First-principles data

DFT-PBE gives NbTiO4 [P21/c] (on the lattice of AlNbO4) a theoretical band gap of 0.00 eV.

DFT-PBE predicts that Ga2Cr3Ta3 [Pmm2] has a density of 11.50 g/cm³, a mean distance to the nearest neighbour of 2.456 Å, a lattice constant a of 4.871 Å, a lattice constant b of 5.116 Å, a lattice constant c of 4.859 Å and a mean distance from the Ta site to its 14 nearest neighbours of 2.867 Å.

DFT-PBEsol predicts that AlCdAgSc [F-43m] has a formation energy of -0.25 eV/atom.

DFT-PBEsol gives SnTe [R-3m] (on the lattice of GeTe) a shear modulus (Hill average) of 33.99 GPa, a Young's modulus (Hill average) of 90.90 GPa, a Poisson's ratio (Hill average) of 0.337, a longitudinal speed of sound in a polycrystal of 4.255 km/s, a transverse speed of sound in a polycrystal of 2.108 km/s and an elastic Debye temperature of 235.6 K. When unstrained SnTe (Fm-3m) is measured, the shear modulus is 20.8 GPa (isotropic average of measured elastic constants), the Young's modulus is 51.2 GPa (ultrasonic pulse echo), the Poisson's ratio is 0.3 (ultrasonic pulse echo), the longitudinal speed of sound is 3250 m/s (ultrasonic pulse echo), the transverse speed of sound is 1838 m/s and the Debye temperature is 130 K (approximate).

DFT (LDA) gives SnHfSi2O8 [I-4m2] (-1.5% biaxial strain in the (001) plane) an energy relative to the unstrained cell of 6.089 meV/atom and a mean in-plane stress, positive in tension of -6.416 GPa.

DFT-r2SCAN gives ordered In0.2Al0.8Sb [R3m] (at 1 GPa) a lattice constant a of 4.399 Å, a lattice constant c of 53.82 Å, a density of 4.592 g/cm³, a mean distance to the nearest neighbour of 2.670 Å, a shortest distance from In to its first shell of neighbours of 2.756 Å and a longest distance from In to its first shell of neighbours of 2.808 Å.

PET-OMat-S (machine-learned potential) predicts that Pb3ZrNb2O9 [Cmmm] (+2.4% biaxial strain in the (001) plane, other dimensions held) has an energy relative to the unstrained cell of 18.69 meV/atom and a mean in-plane stress, positive in tension of 8.213 GPa.

MACE-MPA-0 (machine-learned potential) predicts that Si2Bi3PO14 [P1] has a volume of 13.7 Å³/atom.

DFT-PBEsol predicts that Al3Ga2InN6 [Cm] (+1.5% uniaxial strain along [100]) has a hole mass (harmonic mean over directions) of 0.556 m_e, an energy relative to the unstrained cell of 2.063 meV/atom and a uniaxial stress, positive in tension of 4.205 GPa.

EAM (force field) predicts that PtCu [P-6m2] has a volume of 12.7 Å³/atom.

DFT-PBEsol gives ordered Hg0.5Zn0.5S [P3m1] (+4.5% shear strain between [1-100] and [11-20]) a mean distance to the nearest neighbour of 2.392 Å, a shortest distance from S to its first shell of neighbours of 2.304 Å and a longest distance from S to its first shell of neighbours of 2.527 Å.

SevenNet-0 (machine-learned potential) gives chalcopyrite CuInSe2 [I-42d] (-1.5% biaxial strain in the (001) plane) a volume of 25.2 Å³/atom. Experimentally, unstrained CuInSe2 (I-42d) has a volume of 24.24 Å³/atom (diffraction).